First-principles data

CoB (P-6m2); HSE06; average volume per atom 8.0 Å³/atom [experimental value: CoB (Pnma): volume = 7.86 Å³/atom (diffraction)]
CdSn3TeSe3 (No. 38); PBEsol; average volume per atom 26.5 Å³/atom
CsRbCa2Sb2 (P4mm); r2SCAN; average volume per atom 42.7 Å³/atom
In3GaV4O16 (No. 5); HSE06; a 9.301 Å; lattice parameter b 11.23 Å; unit cell dimension c 6.641 Å; mass density 5.690 g/cm^3; average nearest-neighbor distance ⟨dNN⟩ 1.813 Å; lattice parameter β (conventional cell) 132.7 °
alpha-tungsten(VI) oxide (No. 129), sheared by +2.25% between the [100] and [001] axes; r2SCAN50; computed energy gap 4.72 eV [experimental value: unstrained WO3 (phase not stated): band gap = 2.7 eV (indirect, approximate)]
CuCdAlS3 (Cm); HSE06; computed direct band gap 1.972 eV
CdBeSeTe (No. 160); PBEsol (remark: without LO-TO splitting); highest phonon wavenumber at q = 0 (without LO–TO splitting) 466 cm⁻¹
LaOsAl4 (No. 51), +1.2% (010) biaxial strain; r2SCAN; a 7.908 Å; lattice parameter b 4.161 Å; unit cell dimension c 7.184 Å; mass density 6.140 g/cm^3; average nearest-neighbor distance ⟨dNN⟩ 2.635 Å; minimum first-shell distance around Os 2.404 Å
BaPbHf2O6 (No. 25); PBEsol; effective mass of electrons 0.95 mₑ
PbIn2O4 (No. 227); LDA; effective mass of electrons 1.20 mₑ
Co7Ag (P-6m2), +2.4% uniaxial strain along [11-20]; r2SCAN; N(E) within ~0.2 eV of EF 0.735 states/eV per atom; spin polarisation in the vicinity of the Fermi level -66.05 %; largest atomic spin magnetic moment 1.858 μ_B
sodium tetrahydroborate (No. 63); HSE06@PBE; computed energy gap 7.90 eV